First-principles data

* Sc2CrNi9 [P4/mmm, no. 123]: DFT-PBEsol volume 11.6 Å³ per atom
* SnPb9Si2 [P-4m2]: DFT-PBEsol volume 36.6 Å³ per atom
* HfZr4Zn5 [P4/mmm, no. 123]: DFT-r2SCAN volume 18.2 Å³ per atom
* Y2CoPt3Si4 [P-4m2]: DFT-PBEsol volume 16.3 Å³ per atom
* K2NiF4-type Sr2SnO4 [I4/mmm, no. 139], -3% uniaxial strain along [110]: PET-OMAD-S (machine-learned potential) volume 14.5 Å³ per atom
* Pd3In2 [P-3m1, no. 164]: DFT-r2SCAN volume 19.0 Å³ per atom
* ZnS [Pm-3m, no. 221]: DFT (LDA) volume 15.0 Å³ per atom; vs lab value: ZnS (16-layer polytype, P63mc): volume = 19.78 Å³/atom (diffraction)
* WSSe [R3m, no. 160]: HSE06+D3 volume 19.1 Å³ per atom
* 3R-GaSe, at 4.5 GPa: r²SCAN+rVV10 volume 22.2 Å³ per atom; vs lab value: GaSe (P63/mmc) at ambient pressure: volume = 24.13 Å³/atom (diffraction)
* C6H2Cl2O4 [P2_1/c, no. 14], -2% biaxial strain in the (001) plane: HSE06+D3 volume 12.5 Å³ per atom; vs lab value: unstrained C6H2Cl2O4 (P21/c): volume = 12.31 Å³/atom (100 K, diffraction)
* RhNi4 [I4/mmm, no. 139]: SevenNet-l3i5 (machine-learned potential) volume 11.7 Å³ per atom
* MoCo2Ti [I4/mmm, no. 139]: DFT-PBEsol volume 12.5 Å³ per atom
* In3AlP2Sb2 [P3m1, no. 156], -0.5% biaxial strain in the (10-10) plane: PET-OMAD-S (machine-learned potential) volume 28.1 Å³ per atom
* U2TlSe6 [Immm, no. 71], +3.6% biaxial strain in the (001) plane: DFT-PBEsol volume 26.4 Å³ per atom; vs lab value: unstrained U2TlSe6 (Immm): volume = 26.97 Å³/atom (100 K, diffraction)
* Hg2Cd3S4Te [R3m], +0.75% biaxial strain in the (10-10) plane: DFT-r2SCAN volume 27.6 Å³ per atom
* zinc-blende CuCl [F-43m]: GFN1-xTB (tight binding) volume 20.9 Å³ per atom; vs lab value: volume = 19.90 Å³/atom (diffraction)